Calculated properties

NbAs₂ in C2/m, -3% biaxial strain parallel to (100), zero out-of-plane strain by SevenNet-l3i5+D3(BJ) (machine-learned potential) => energy relative to the unstrained cell 33.02 meV/atom, mean in-plane stress, positive in tension -10.54 GPa
Ca3Mg2Cu2As4 in P-3m1 by DFT-r2SCAN => volume 21.3 Å³ per atom
CrIr2Ge in Fm-3m by DFT-PBEsol (remark: doubtful: the cell is unstable against strain in DFT) => elastic constant C11 182.7 GPa, elastic constant C12 288.9 GPa, elastic constant C44 98.96 GPa
Fe3GeO4 in I-42m by SevenNet-0 (machine-learned potential) (remark: not the ground state) => elastic constant C11 136.4 GPa, elastic constant C12 131.3 GPa, elastic constant C13 131.4 GPa, elastic constant C33 133.2 GPa, elastic constant C44 -66.93 GPa
TiSiP in P4/nmm by DFT-r2SCAN => density of states within about 0.2 eV of the Fermi level 0.329 states/eV per atom
LaSi₃ in Pm3̄m by DFT-PBEsol => elastic constant C44 64.76 GPa
monoclinic Cu₂SiS₃ in Cc, (001) plane strained biaxially by +3% by r²SCAN+D3(BJ)-ATM => calculated smallest direct gap 1.580 eV [measured: unstrained Cu2SiS3 (Cc): band gap = 2.56 eV (powder)]
InP in P6₃/mmc by HSE12s => density of states within about 0.2 eV of the Fermi level 0.248 states/eV per atom, mean Fermi velocity 7.320 10⁵ m/s
Mo₂Cr₂C₃ in C2/m, +0.75% uniaxial strain parallel to [010] by DFT-r2SCAN => longest distance from C to its first shell of neighbours 2.188 Å, mean transverse strain -0.200 %
Ti7W5 in Cmmm, -1.5% biaxial strain in the (001) plane by PET-MAD-S 1.6 (machine-learned potential) => volume 16.3 Å³ per atom
Ni3Sn4 in C2/m, -1.2% uniaxial strain along [100] by DFT-r2SCAN => volume 17.6 Å³ per atom [measured: unstrained Ni3Sn4 (C2/m): volume = 17.86 Å³/atom (diffraction)]
W₂RuPt₉ in P4/mmm by DFT-HSE06 => density of states within about 0.4 eV of the Fermi level 0.772 states/eV per atom, shear modulus (Hill average) 103.5 GPa, Young's modulus (Hill average) 277.4 GPa, elastic constant C11 391.6 GPa, elastic constant C12 235.8 GPa, elastic constant C13 243.4 GPa